First-principles data

PBEsol on HSE06 bands + SOC predicts that trigonal magnesium germanium nitride (P3m1) has a directionally averaged electron mobility at 300 K of 579.0 cm²/(V s), an electron mobility perpendicular to the c axis at 300 K of 628.9 cm²/(V s), a mobility of electrons parallel to the c axis at T = 300 K of 479.3 cm²/(V s), an electron mobility at 300 K averaged over directions in the strained plane of 628.9 cm²/(V s) and an electron mobility μ_e normal to the strain plane at 300 K of 479.3 cm²/(V s).

PBEsol on HSE06 bands + SOC gives trigonal ScInGaN3 (P3m1) ((0001)-plane biaxial strain: +2.25%) a directionally averaged electron mobility at 300 K of 812.8 cm²/(V s), an electron mobility at 300 K averaged over directions in the strained plane of 786.9 cm²/(V s), an electron mobility μ_e normal to the strain plane at 300 K of 864.4 cm²/(V s), a directionally averaged hole mobility at 300 K of 53.62 cm²/(V s), an average μ_h in the strain plane at 300 K of 40.77 cm²/(V s) and a component of the hole mobility tensor normal to the strained plane at 300 K of 79.31 cm²/(V s).

PBEsol on HSE06 bands + SOC predicts that tetragonal Ca3BN3 (P4/mmm) ((001)-plane biaxial strain: -3.6%) has a directionally averaged electron mobility at 300 K of 70.47 cm²/(V s), an electron mobility at 300 K averaged over directions in the strained plane of 66.19 cm²/(V s) and an electron mobility μ_e normal to the strain plane at 300 K of 79.04 cm²/(V s).

PBEsol on HSE06 bands + SOC predicts that gallium monophosphide ((111)-plane biaxial strain: -3%) has a directionally averaged electron mobility at 300 K of 211.4 cm²/(V s), an electron mobility at 300 K averaged over directions in the strained plane of 149.8 cm²/(V s), an electron mobility μ_e normal to the strain plane at 300 K of 334.7 cm²/(V s), a directionally averaged hole mobility at 300 K of 394.0 cm²/(V s), an average μ_h in the strain plane at 300 K of 512.4 cm²/(V s) and a component of the hole mobility tensor normal to the strained plane at 300 K of 157.3 cm²/(V s). In the lab, unstrained GaP (F-43m) shows an electron mobility of 250 cm²/(V s) (300 K, handbook's upper value for pure samples) and a hole mobility of 135 cm²/(V s) (295 K, Hall mobility).

PBEsol on HSE06 bands + SOC predicts that indium monophosphide ((111)-plane biaxial strain: +0.75%) has a directionally averaged electron mobility at 300 K of 3817 cm²/(V s), an electron mobility at 300 K averaged over directions in the strained plane of 3846 cm²/(V s), an electron mobility μ_e normal to the strain plane at 300 K of 3761 cm²/(V s), a directionally averaged hole mobility at 300 K of 234.4 cm²/(V s), an average μ_h in the strain plane at 300 K of 112.4 cm²/(V s) and a component of the hole mobility tensor normal to the strained plane at 300 K of 478.5 cm²/(V s). Experimentally, unstrained InP (F-43m) has an electron mobility of 5400 cm²/(V s) (300 K, handbook's upper value for pure samples) and a hole mobility of 200 cm²/(V s) (300 K, handbook's upper value for pure samples).

PBEsol on HSE06 bands + SOC gives aluminium nitride ([1-100] axis strained uniaxially by +2.4%) a directionally averaged electron mobility at 300 K of 777.2 cm²/(V s), an electron mobility along the stress direction at 300 K of 937.3 cm²/(V s), an electron mobility μ_e at 300 K averaged over directions normal to the stress axis of 697.2 cm²/(V s), a directionally averaged hole mobility at 300 K of 74.78 cm²/(V s), a hole mobility along the stress direction at 300 K of 35.62 cm²/(V s) and an average hole mobility perpendicular to the stress at 300 K of 94.35 cm²/(V s). When unstrained AlN (P63mc) is measured, the electron mobility is 426 cm²/(V s). When unstrained AlN (wurtzite, P63mc) is measured, the hole mobility is 14 cm²/(V s) (highest value).

PBEsol on HSE06 bands + SOC gives hawleyite (cadmium monosulfide) a directionally averaged electron mobility at 300 K of 383.2 cm²/(V s) and a directionally averaged hole mobility at 300 K of 30.19 cm²/(V s). As measured, CdS (F-43m) has an electron mobility of 20 cm²/(V s) (sphalerite). As measured, CdS (wurtzite, P63mc) has a hole mobility of 50 cm²/(V s) (300 K).

PBEsol on HSE06 bands + SOC gives trigonal BaAlGeH (P3m1) (pressure: 4 GPa) a directionally averaged electron mobility at 300 K of 193.4 cm²/(V s), an electron mobility perpendicular to the c axis at 300 K of 246.1 cm²/(V s), a mobility of electrons parallel to the c axis at T = 300 K of 88.13 cm²/(V s), a directionally averaged hole mobility at 300 K of 213.8 cm²/(V s), a μ_h (⊥ c, 300 K) of 264.4 cm²/(V s) and a hole drift mobility μ_p (∥ c, T = 300 K) of 112.5 cm²/(V s).

PBEsol on HSE06 bands + SOC gives hexagonal zinc monosulfide ((0001)-plane biaxial strain: -1%) a directionally averaged electron mobility at 300 K of 474.3 cm²/(V s), an electron mobility at 300 K averaged over directions in the strained plane of 458.9 cm²/(V s), an electron mobility μ_e normal to the strain plane at 300 K of 505.2 cm²/(V s), a directionally averaged hole mobility at 300 K of 45.52 cm²/(V s), an average μ_h in the strain plane at 300 K of 52.07 cm²/(V s) and a component of the hole mobility tensor normal to the strained plane at 300 K of 32.43 cm²/(V s). In experiments on unstrained ZnS (phase not stated), the electron mobility is 180 cm²/(V s) (300 K, high purity). In experiments on unstrained ZnS (β, zincblende, F-43m), the hole mobility is 10 cm²/(V s).

PBEsol on HSE06 bands + SOC predicts that rhombohedral sodium indate (R-3m) ([0001] axis strained uniaxially by -1.5%) has a directionally averaged electron mobility at 300 K of 203.2 cm²/(V s), an electron mobility along the stress direction at 300 K of 160.6 cm²/(V s) and an electron mobility μ_e at 300 K averaged over directions normal to the stress axis of 224.4 cm²/(V s).

PBEsol on HSE06 bands + SOC gives 2H-carborundum ((10-10)-plane biaxial strain: -1%) a directionally averaged electron mobility at 300 K of 1585 cm²/(V s), an electron mobility at 300 K averaged over directions in the strained plane of 1704 cm²/(V s), an electron mobility μ_e normal to the strain plane at 300 K of 1347 cm²/(V s), a directionally averaged hole mobility at 300 K of 246.9 cm²/(V s), an average μ_h in the strain plane at 300 K of 319.8 cm²/(V s) and a component of the hole mobility tensor normal to the strained plane at 300 K of 101.0 cm²/(V s). Measurements on SiC (4H, P63mc) find a hole mobility of 0.012 m²/(V s) (300 K, undoped). Measurements on unstrained SiC (hexagonal polytype, listed as wurtzite, P63mc) find an electron mobility of 400 cm²/(V s) (300 K).

PBEsol on HSE06 bands + SOC gives tetragonal ordered Cd0.5Zn0.5S (P-4m2) (remark: doubtful) a directionally averaged electron mobility at 300 K of 404.6 cm²/(V s), an electron mobility perpendicular to the c axis at 300 K of 406.7 cm²/(V s), a mobility of electrons parallel to the c axis at T = 300 K of 400.5 cm²/(V s), an electron mobility at 300 K averaged over directions in the strained plane of 406.7 cm²/(V s), an electron mobility μ_e normal to the strain plane at 300 K of 400.5 cm²/(V s) and a directionally averaged hole mobility at 300 K of 44.72 cm²/(V s).

PBEsol on HSE06 bands + SOC gives zinc monoselenide ((110)-plane biaxial strain: +2%) a directionally averaged electron mobility at 300 K of 742.1 cm²/(V s), an electron mobility at 300 K averaged over directions in the strained plane of 752.2 cm²/(V s), an electron mobility μ_e normal to the strain plane at 300 K of 722.0 cm²/(V s), a directionally averaged hole mobility at 300 K of 98.29 cm²/(V s), an average μ_h in the strain plane at 300 K of 55.95 cm²/(V s) and a component of the hole mobility tensor normal to the strained plane at 300 K of 183.0 cm²/(V s). Measurements on unstrained ZnSe (sphalerite, F-43m) find an electron mobility of 540 cm²/(V s) (298 K). Measurements on unstrained ZnSe (zincblende, F-43m) find a hole mobility of 28 cm²/(V s) (300 K, intrinsic).

PBEsol on HSE06 bands + SOC gives Na3As-type trilithium phosphide ((11-20)-plane biaxial strain: +2%) a directionally averaged electron mobility at 300 K of 219.4 cm²/(V s), an electron mobility at 300 K averaged over directions in the strained plane of 226.1 cm²/(V s), an electron mobility μ_e normal to the strain plane at 300 K of 206.0 cm²/(V s), a directionally averaged hole mobility at 300 K of 57.88 cm²/(V s), an average μ_h in the strain plane at 300 K of 30.68 cm²/(V s) and a component of the hole mobility tensor normal to the strained plane at 300 K of 112.3 cm²/(V s).

PBEsol on HSE06 bands + SOC gives rhombohedral AlBAs2 (R3m) a directionally averaged electron mobility at 300 K of 385.3 cm²/(V s), an electron mobility perpendicular to the c axis at 300 K of 353.1 cm²/(V s) and a mobility of electrons parallel to the c axis at T = 300 K of 449.7 cm²/(V s).

PBEsol on HSE06 bands + SOC gives zinc-blende boron nitride ((001)-plane biaxial strain: -3%) a directionally averaged electron mobility at 300 K of 1683 cm²/(V s), an electron mobility at 300 K averaged over directions in the strained plane of 1419 cm²/(V s), an electron mobility μ_e normal to the strain plane at 300 K of 2211 cm²/(V s), a directionally averaged hole mobility at 300 K of 720.8 cm²/(V s), an average μ_h in the strain plane at 300 K of 661.2 cm²/(V s) and a component of the hole mobility tensor normal to the strained plane at 300 K of 840.1 cm²/(V s). Experimentally, BN (cubic, F-43m) has a hole mobility of 500 cm²/(V s) (5e+18 carriers per cm³, Hall mobility, p-type). Experimentally, BN (zincblende, F-43m) has an electron mobility of 200 cm²/(V s) (n-type, highest achieved, donor density 6e16 cm-3).

PBEsol on HSE06 bands + SOC gives magnesium monoxide ((111)-plane biaxial strain: -3.6%) a directionally averaged electron mobility at 300 K of 352.3 cm²/(V s), an electron mobility at 300 K averaged over directions in the strained plane of 341.6 cm²/(V s) and an electron mobility μ_e normal to the strain plane at 300 K of 373.6 cm²/(V s). As measured, unstrained MgO (rocksalt, Fm-3m) has an electron mobility of 10 cm²/(V s) (300 K, Hall mobility).

PBEsol on HSE06 bands + SOC predicts that antifluorite sodium monosulfide (Fm-3m) (pressure: 3 GPa) has a directionally averaged electron mobility at 300 K of 108.9 cm²/(V s).

PBEsol on HSE06 bands + SOC gives zinc-blende boron monophosphide ((110)-plane biaxial strain: +1.5%) a directionally averaged electron mobility at 300 K of 1549 cm²/(V s), an electron mobility at 300 K averaged over directions in the strained plane of 1697 cm²/(V s), an electron mobility μ_e normal to the strain plane at 300 K of 1253 cm²/(V s), a directionally averaged hole mobility at 300 K of 3094 cm²/(V s), an average μ_h in the strain plane at 300 K of 1899 cm²/(V s) and a component of the hole mobility tensor normal to the strained plane at 300 K of 5484 cm²/(V s). As measured, unstrained BP (sphalerite, low-temperature, F-43m) has a hole mobility of 70 cm²/(V s) (298 K). As measured, unstrained BP (zincblende, F-43m) has an electron mobility of 120 cm²/(V s) (300 K, drift mobility).

PBEsol on HSE06 bands + SOC predicts that wurtzite ZnO (P63mc) has a directionally averaged electron mobility at 300 K of 300.4 cm²/(V s), an electron mobility perpendicular to the c axis at 300 K of 322.0 cm²/(V s) and a mobility of electrons parallel to the c axis at T = 300 K of 257.2 cm²/(V s). When it is measured, the electron mobility is 200 cm²/(V s) (zincite, lattice mobility), the electron mobility is 150 cm²/(V s) (wurtzite, single crystal, in the basal plane, 300 K, Hall mobility) and the electron mobility is 167 cm²/(V s) (hexagonal, single crystal, 9.3e+16 carriers per cm³, along c, Hall mobility, hydrothermal, n-type).

PBEsol on HSE06 bands + SOC predicts that berndtite (stannic sulfide) (P-3m1) has a directionally averaged electron mobility at 300 K of 74.59 cm²/(V s), an electron mobility perpendicular to the c axis at 300 K of 79.14 cm²/(V s), a mobility of electrons parallel to the c axis at T = 300 K of 65.51 cm²/(V s), a directionally averaged hole mobility at 300 K of 17.61 cm²/(V s), a μ_h (⊥ c, 300 K) of 6.043 cm²/(V s) and a hole drift mobility μ_p (∥ c, T = 300 K) of 40.73 cm²/(V s). Experimentally, it has an electron mobility of 18 cm²/(V s) (Hall mobility, n-type) and an electron mobility of 46 cm²/(V s) (single crystal, 298 K, n-type, vapor transport, annealed 500 C in <1 atm sulfur).

PBEsol on HSE06 bands + SOC gives tetragonal Mg2ZnO3 (I4/mmm) a directionally averaged electron mobility at 300 K of 266.2 cm²/(V s), an electron mobility perpendicular to the c axis at 300 K of 269.9 cm²/(V s), a mobility of electrons parallel to the c axis at T = 300 K of 258.9 cm²/(V s), an electron mobility at 300 K averaged over directions in the strained plane of 269.9 cm²/(V s) and an electron mobility μ_e normal to the strain plane at 300 K of 258.9 cm²/(V s).

PBEsol on HSE06 bands + SOC predicts that zinc-blende Si0.5Ge0.5 has a directionally averaged electron mobility at 300 K of 875.4 cm²/(V s), an electron mobility at 300 K averaged over directions in the strained plane of 875.4 cm²/(V s), an electron mobility μ_e normal to the strain plane at 300 K of 875.4 cm²/(V s), a directionally averaged hole mobility at 300 K of 1290 cm²/(V s), an average μ_h in the strain plane at 300 K of 1290 cm²/(V s) and a component of the hole mobility tensor normal to the strained plane at 300 K of 1290 cm²/(V s).

PBEsol on HSE06 bands + SOC predicts that tetragonal ordered Mg0.5Zn0.5O (P4/mmm) (under +4.5% shear between [001] and [100]) (remark: doubtful) has a directionally averaged electron mobility at 300 K of 313.1 cm²/(V s).